Computed values

DFT-PBE run on TiFe in #221, neutral V_Fe, 32-atom supercell finished: electronic density of states near the Fermi level (within about 0.4 eV) = 0.445 states/eV per atom
PBE+D3(BJ) run on In2Ga2Se3Te in #156, Pb_In (site 1 of 2), 1 out of 8 finished: substitution energy E_sub = 1.18 eV
rev-vdW-DF2 run on ScNbSe4 in #10, 2D sheet, layer number N = 1 finished: work function = 5.88 eV
r2SCAN+D3(BJ) run on WS3 in P4/ncc, sheet, 1 layer finished: computed E_g = 1.29 eV
DFT-PBE run on TiNbCN in R3m finished: electronic density of states near the Fermi level (within about 0.4 eV) = 0.340 states/eV per atom
r2SCAN+D3(BJ) run on NaAuSe in #194, (11-20) surface plane, 6.6 Å slab finished: CBM depth below vacuum = 3.81 eV
DFT (LDA) run on AgInS2 in #43, neutral V_S, (110) biaxial strain ε = -1%, 32-atom cell, relative to the pure elements (remark: doubtful: it includes the strain energy of another functional's geometry) finished: energy of formation = 2.33 eV
DFT-PBE run on Ge in #96, Sb_Ge (site 1 of 2), 1 out of 24 finished: length of lattice vector a = 6.103 Å, lattice parameter c = 7.055 Å, mean dopant-site bond length (CN = 4) = 2.725 Å, relative change in volume per atom = 2.103 %
PET-MAD-S 1.6 (machine-learned potential) run on ZrTaC2 in #123, neutral V_Ta, 32 atoms per supercell, pure elements as reference finished: energy of formation = 5.75 eV
PBE+D3(BJ) run on 1T-HfSe2, P_Se, 5.56% P doping finished: length of lattice vector a = 3.705 Å, lattice parameter c = 5.992 Å, mean dopant-site bond length (CN = 3) = 2.537 Å, relative change in volume per atom = -1.788 %
DFT-HSE06 run on Sb2SeTe2 in #12 finished: computed minimum direct energy gap = 0.281 eV [experiment: Sb2SeTe2 (alloy, R-3m): band gap 0.24 eV (300 K, infrared transmission)]
DFT-PBEsol run on Ge7Si in #12 finished: length of lattice vector a = 11.25 Å, b = 7.973 Å, lattice parameter c = 7.982 Å, calculated density = 4.977 g/cm³, mean nearest-neighbour (NN) spacing = 2.420 Å, conventional-cell β = 90.00 degrees
DFT-r2SCAN run on SnGe4Si7 in #1 finished: length of lattice vector a = 3.961 Å, b = 6.871 Å, lattice parameter c = 10.48 Å
PW91 run on TiAl in #187 finished: electronic density of states near the Fermi level (within about 0.4 eV) = 1.099 states/eV per atom
HSE06@PBE run on orthorhombic MgSiN2 in #33 finished: computed E_g = 5.35 eV [experiment: band gap 5.6 eV (wurtzite-type superstructure, orthorhombic, powder, X-ray absorption and emission spectroscopy)]
DFT-PBEsol run on α-TiO in #12, (100) surface plane, 5.3 Å slab finished: γ_surf = 2.55 J/m^2
PW91 run on hcp Tc in P63/mmc, (0001) surface, 8.8 Å film finished: electronic density of states near the Fermi level (within about 0.2 eV) = 0.728 states/eV per atom
PBE+D3(BJ) run on Hf3ZrSSe7 in #8, 2D sheet, layer number N = 1 finished: mean nearest-neighbour (NN) spacing = 2.630 Å, thickness between the outermost atoms = 3.188 Å, length of lattice vector a = 7.452 Å
MACE-MPA-0+D3(BJ) (machine-learned potential) run on Na4TeSeO6 in P3 finished: atomic volume = 14.6 A^3/atom
MACE-MPA-0 (machine-learned potential) run on Pb2ZrTiO6 in R3m finished: formation enthalpy = -2.52 eV atom⁻¹
DFT-PBEsol run on AuCuSn2 in P-3m1, (10-10) surface, 14.9 Å film finished: work function = 4.22 eV
r2SCAN+D3(BJ) run on Ga2TeSe in #186, 2D sheet, 3 monolayers (remark: doubtful) finished: CBM depth below vacuum = 4.70 eV
DFT (LDA) run on Pb2SeTe in R-3m, (11-20) surface, 4.4 Å film finished: CBM depth below vacuum = 3.59 eV
DFT-PBE run on alpha-quartz SiO2 in #152, (0001) surface plane, 9.1 Å slab finished: computed minimum direct energy gap = 3.839 eV [experiment: bulk SiO2 (P42/mnm): optical gap 8.75 eV (single crystal, 290 K, optical absorption threshold)]
DFT-PBE run on Ta2Nb3C5 in #166, Bi_Ta, 1 out of 8 finished: substitution energy E_sub = 7.42 eV
DFT (LDA) run on cubic Ag2O in Pn-3m, (111) surface, 10.9 Å film finished: ionization potential = 5.43 eV
DFT-PBE run on Bi2Sb2SeTe5, I_Te (next to 1 Bi and 2 Sb) in a sheet, 20% I doping finished: length of lattice vector a = 4.570 Å, b = 7.470 Å, thickness between the outermost atoms = 7.354 Å, mean dopant-site bond length (CN = 3) = 3.254 Å, per-atom area change ΔA/A_0 = 5.274 %
DFT-PBE run on CsScCl3 in #221 finished: atomic volume = 27.7 A^3/atom [experiment: CsScCl3 (P63/mmc): volume 28.28 Å³/atom (diffraction)]
DFT-PBEsol run on RuIn3 in #136, (001) surface plane, 3.6 Å slab finished: work function = 4.13 eV
MACE-MPA-0+D3(BJ) (machine-learned potential) run on In2TeSe in Pmn21 finished: formation enthalpy = -0.38 eV atom⁻¹
HSEsol run on Bi2O2Se in I4/mmm finished: computed E_g = 1.07 eV
DFT-PBEsol run on perovskite NaSbO3, (100) surface plane, 8.2 Å slab finished: CBM depth below vacuum = 5.26 eV